DFT results

CHGNet 0.3.0 (machine-learned potential) gives HZO (Pc) (at 4 GPa) an average volume per atom of 11.7 A^3/atom.

Stillinger-Weber (force field) gives ZnHgSeTe (R3m) a Voigt–Reuss–Hill shear modulus of 19.12 GPa, a modulus of elasticity (Hill average) of 51.45 GPa, an elastic modulus C11 of 77.19 GPa, an elastic modulus C12 of 41.52 GPa, an elastic modulus C13 of 42.48 GPa and an elastic modulus C33 of 94.37 GPa.

PBEsol predicts that CsSb₄F₁₃ (I4̄) has a heat of formation of -2.41 eV atom⁻¹.

PET-MAD-S 1.6+D3(BJ) (machine-learned potential) predicts that ScMgS₂I (I4̄m2) has a lowest optical phonon frequency at Γ (imaginary shown as negative) of 60.98 cm⁻¹.

SevenNet-0 (machine-learned potential) gives Zr₂CTl MAX phase an elastic modulus C44 of 34.84 GPa, a Poisson's ratio (Hill) of 0.332, an isotropic aggregate VP of 4.215 km/s, a transverse acoustic velocity vT in polycrystalline form of 2.116 km/s and a θD from the mean sound velocity of 265.0 K.

rev-vdW-DF2 predicts that PtSiCSn (R3m) has an average volume per atom of 15.4 A^3/atom.

PBEsol predicts that InAgPI (R3m) has a heat of formation of -0.14 eV atom⁻¹.

PET-OMat-S (machine-learned potential) gives tin nitride (I4̄3d) a Voigt–Reuss–Hill shear modulus of 43.47 GPa, a modulus of elasticity (Hill average) of 112.4 GPa, an elastic modulus C11 of 114.3 GPa, an elastic modulus C12 of 78.76 GPa and an elastic modulus C44 of 77.91 GPa. When Sn3N4 (γ, spinel, Fd-3m) is measured, the shear modulus is 64 GPa (nanoindentation).

PW91 predicts that SnMg₂GeO₆ (R3) (at 8 GPa) has a computed smallest direct gap of 3.719 eV.

MACE-MPA-0 (machine-learned potential) gives MoW₂O₉ (Cmmm) (+0.8% (100) biaxial strain) an energy relative to the unstrained structure of 2.571 meV/atom and an average in-plane stress (tensile positive) of 3.248 GPa.

PBEsol gives GeHf2N4 (Pm) (remark: doubtful) a hole conductivity effective mass (directional harmonic mean) of 2.054 mₑ.

LDA gives MoHfCN (P3m1) an average volume per atom of 10.8 A^3/atom.

MACE-MPA-0 (machine-learned potential) gives BiSnNiAu (P3m1) a Voigt–Reuss–Hill shear modulus of 28.32 GPa, a modulus of elasticity (Hill average) of 76.27 GPa, an elastic modulus C11 of 119.6 GPa, an elastic modulus C12 of 69.63 GPa, an elastic modulus C13 of 59.08 GPa and an elastic modulus C33 of 130.4 GPa.

GLLB-SC predicts that AlGaIn₂N₄ (Pm) (under uniaxial strain of -1% in the [010] direction) has a hole conductivity effective mass (directional harmonic mean) of 0.446 mₑ.

PBE gives AlGaAsSb (R3m) a computed smallest direct gap of 0.273 eV.

r2SCAN predicts that MoWN₂ (P3̄m1) (using the TaMoN₂ cell parameters) has a computed band gap of 0.00 eV.

MACE-MPA-0 (machine-learned potential) gives TiMnO₄ (Cmmm) (remark: not the ground state) a Voigt–Reuss–Hill shear modulus of 96.76 GPa and a modulus of elasticity (Hill average) of 248.9 GPa.

r2SCAN gives sodium lutetium sulfide (R3̄m) an average volume per atom of 21.6 A^3/atom. Measurements on it find a volume of 21.69 Å³/atom (300 K, diffraction).

LDA predicts that Zr₃CN (R3c) has an average volume per atom of 14.4 A^3/atom.

r2SCAN+rVV10 predicts that Mg4SSeTe2 (Amm2) has a computed band gap of 2.34 eV.

MACE-MPA-0 (machine-learned potential) gives BaSrZrTiO6 (F-43m) a lowest optical phonon frequency at Γ (imaginary shown as negative) of -73.52 cm⁻¹.

MACE-MPA-0 (machine-learned potential) predicts that WC-type NbN (P-6m2) (-2.4% biaxial strain in the (0001) plane) has a lowest optical phonon frequency at Γ (imaginary shown as negative) of 538.2 cm⁻¹.

r2SCAN predicts that rhombohedral aluminum carbide (+4.5% (0001) biaxial strain) has a hole conductivity effective mass (directional harmonic mean) of 0.656 mₑ.

HSE06@PBE predicts that ZnCd₂PbSe₄ (P3m1) (at 4.5 GPa) has a computed band gap of 1.71 eV.

PBEsol predicts that Sn₄AuIn₄Ni (C2) (remark: doubtful) has a density of states within about 0.2 eV of the Fermi energy of 0.263 states/eV per atom.

PBE gives cubic PbHfO3 (Pm-3m) (started as Pmmm) an average volume per atom of 14.5 A^3/atom. Experimentally, PbHfO3 (Pbam) has a volume of 14.10 Å³/atom (100 K, diffraction).

revPBE predicts that Ga₂S₂Te (I4₁md) (at 4 GPa) has a computed band gap of 1.99 eV.

LAK gives Pb3ZrTi2O9 (Cmmm) (remark: doubtful) an electron effective mass of 0.79 mₑ.

HSE06@PBE predicts that ZnCdLi₂F₆ (R3) (uniaxial ε_[112̄0] = +2.4%, ε⊥ = 0) has a computed smallest direct gap of 6.223 eV.

r2SCAN0 gives strontium titanate (R3m) a computed band gap of 4.60 eV. As measured, SrTiO3 (Pm-3m) has a band gap of 3.2 eV (bulk).

PET-OMAD-S (machine-learned potential) predicts that ZrTaSiGe (Pmm2) (at 8 GPa) has an average volume per atom of 16.2 A^3/atom.

r2SCAN gives WAlN2 (P3m1) an average volume per atom of 11.1 A^3/atom.